LDA gives Rb3YI6 (R-3) a lowest optical phonon at the zone centre (negative if imaginary) of 33.35 cm⁻¹.
PET-OMat-S (machine-learned potential) gives Cu2 S3 Si1 (No. 44) a volume of 18 Å³/atom.
MACE-MPA-0 (machine-learned potential) gives ordered Sn₀.₅Ge₀.₅O (No. 7) (remark: doubtful: it includes the strain energy of another functional's geometry) an energy of formation of -1.4 eV/atom.
HISS gives Pd7 V1 (No. 225) (remark: without LO-TO splitting) a top optical phonon of 219 cm-1.
PBEsol gives Li1 Mg1 Na1 S2 (No. 156) a static permittivity of 8.
PBEsol gives TiNbCN (R-3m) a density of states within about 0.2 eV of the Fermi level of 0.349 states/eV per atom, a shear modulus (Hill average) of 198.9 GPa, a Young's modulus (Hill average) of 487.9 GPa, an elastic constant C11 of 559.4 GPa, an elastic constant C12 of 156.7 GPa and an elastic constant C13 of 180.8 GPa. Experimentally, TiNbCN (alloy, Fm-3m) has a Young's modulus of 460 GPa (sound velocity).
SevenNet-l3i5 (machine-learned potential) predicts that Au1 S2 V1 (No. 166) has an elastic constant C44 of 19.16 GPa, a Poisson's ratio (Hill average) of 0.349, a longitudinal speed of sound in a polycrystal of 3.855 km/s, a transverse speed of sound in a polycrystal of 1.855 km/s and an elastic Debye temperature of 238.7 K.
LDA gives Al1 As1 Ga1 In2 Sb3 (No. 1) (+1% biaxial strain in the (001) plane) a volume of 29 Å³/atom.
SevenNet-l3i5 (machine-learned potential) predicts that Fe3 Ge2 Sn1 (No. 191) (-1% uniaxial strain along [11-20]) has a lowest optical phonon at the zone centre (negative if imaginary) of 45.97 cm⁻¹.
revM11 predicts that Au1 I1 Rb2 (No. 166) has a calculated smallest direct gap of 7.405 eV.
r2SCAN gives ordered Ti₀.₇₅Zr₀.₂₅ (No. 65) a density of 5.163 g/cm³, a mean distance to the nearest neighbour of 2.985 Å, a lattice constant a of 5.978 Å, a lattice constant b of 8.406 Å, a lattice constant c of 3.006 Å and a mean distance from the Ti site to its 12 nearest neighbours of 2.989 Å.
rMGGAC gives H2 Na2 S1 Se1 (No. 6) (remark: doubtful) a hole mass (harmonic mean over directions) of 0.875 m_e.
PET-OMAD-S (machine-learned potential) predicts that Al1 B4 N5 (No. 160) (at 5 GPa) has a volume of 7 Å³/atom.
MACE-MPA-0+D3(BJ) (machine-learned potential) gives O1 S2 Y2 (No. 36) a volume of 19 Å³/atom. When O1 S2 Y2 (P21/c) is measured, the volume is 19.20 Å³/atom (293 K, diffraction).
HSE12s predicts that Al1 Cu1 Hf1 Ni1 (No. 186) has a calculated band gap of 0.0 eV.
PET-OMat-S (machine-learned potential) predicts that RbZnP (P-6m2) has a volume of 27 Å³/atom.